Pd3Tl2Se2 (R-3m, #166) was studied in r²SCAN, where its lattice parameter a equals 5.848 Å and its c lattice constant equals 15.09 Å. Experimentally, it has a = 5.774, c = 14.781 Å (diffraction). Ca2GaSi(010) (Amm2, #38) (13.2-Å-thick slab) was studied in WC, where its WF equals 3.32 eV. Within r²SCAN, a neutral V_{Mn} center in MnGa2O4 (I-4, #82) (supercell size: 35 atoms) is found to have a net spin magnetisation per cell of 18 μB and a largest atomic spin magnetic moment of 4.184 μB. Within PBEsol, a neutral V_{Se} center (site 2 of 5) in Hf4S2Se5Te (Pm, #6) (supercell size: 48 atoms) is found to have a largest atomic spin magnetic moment of 0.000 μB. Within r2SCAN+rVV10, Sr2AuSb (Fm-3m, #225) is found to have a cell volume per atom of 30.0 Å3/atom. Ni3N (P6322) was studied in LDA, where its electronic DOS in a window of about ±0.4 eV centered on the Fermi energy equals 0.729 states/eV per atom. Within HSE06, YMn3Ga4O12 (Im-3) (remark: not the ground state) is found to have a net spin moment of 0.60 μ_B/atom. Within r²SCAN, a Mn_{Cu} center (site 1 of 2) in kesterite Cu2ZnGeS4 (I-4, #82) (on 1 of 8 sublattice sites) is found to have a lattice parameter a of 5.345 Å, a c lattice constant of 10.59 Å, an average bond length at the dopant site (4 nearest neighbors) of 2.375 Å and a change in cell volume per atom of 2.096 %. The (001) surface of SrLaAu3 (Cmcm) (4.6 Å film) was studied in WC, where its calculated E_gap equals 0.00 eV. Within MACE-MPA-0 (machine-learned potential), Ta2NbO6(001) (P42/mnm, #136) (13.0-Å-thick slab) is found to have a specific surface energy of 1.29 J/m2. Within optPBE-vdW, HfZrTi2Ni4Si4 (Cm, #8) is found to have a cell volume per atom of 14.9 Å3/atom. The (110) surface of Fe2Al (I4/mmm) (10.1 Å film) was studied in HSE06, where its net spin moment equals 1.83 μ_B/atom. Co4Ni4Cu5Ru (Pm, #6) was studied in SevenNet-0 (machine-learned potential), where its modulus of rigidity (Hill average) equals 50.28 GPa, its modulus of elasticity (Hill average) equals 138.3 GPa, its Γ-point frequency of the computational cell's topmost phonon branch equals 305.0 1/cm, its Co2Ni2Cu3–Co2Ni2Ru3 mixing energy (R3m endmembers as reference) equals 22.73 meV per atom, its VRH Poisson's ratio equals 0.376 and its polycrystalline P-wave velocity equals 5.256 km/s. Within HSE06, TiNbGe (P-62m, #189) is found to have an electronic DOS in a window of about ±0.2 eV centered on the Fermi energy of 0.413 states/eV per atom. Within r2SCAN+D3(BJ), an O_{N} center in Sr3IrN3 (P63/m, #176) (on 1 of 12 sublattice sites) is found to have an electronic DOS in a window of about ±0.4 eV centered on the Fermi energy of 0.534 states/eV per atom. Within HSEsol, orthorhombic LaLuO3 is found to have a calculated E_gap of 6.28 eV. Measurements on it find an optical gap of 5.6 eV (at an unstated temperature, on a single crystal). Within SCAN, Pd4Bi4Te3Se (R3, #146) is found to have an electronic DOS in a window of about ±0.4 eV centered on the Fermi energy of 0.417 states/eV per atom. Within PET-MAD-S 1.6 (machine-learned potential), a Ge_{As} center in Y4SbAsSe2 (P2/m, #10) (on 1 of 4 sublattice sites) is found to have a substitutional energy of 1.14 eV. Within PBEsol, a Ga_{Al} center in NbNi2Al (P63/mmc, #194) (on 1 of 8 sublattice sites) is found to have a substitutional energy of 0.22 eV. Within vdW-DF2, a neutral N_{i} center in SrMg8Zn4 (I4/mmm, #139) (supercell size: 52 atoms) is found to have an electronic DOS in a window of about ±0.4 eV centered on the Fermi energy of 0.401 states/eV per atom. Within PBEsol, Pd2ZrSi2 (I4/mmm) is found to have a bulk modulus B of 176 GPa. Within LDA, CuCd2GaTe4 (I-42m, #121) (remark: doubtful: it includes the strain energy of another functional's geometry) is found to have a formation energy of -0.26 eV atom⁻¹. Sc2NbPt9 (P4/mmm, #123) was studied in PBEsol, where its electronic DOS in a window of about ±0.4 eV centered on the Fermi energy equals 0.399 states/eV per atom. YSeF(11-20) (P63/mmc, #194) (3.9-Å-thick slab) was studied in HSE06, where its valence band maximum below the vacuum level equals 7.07 eV.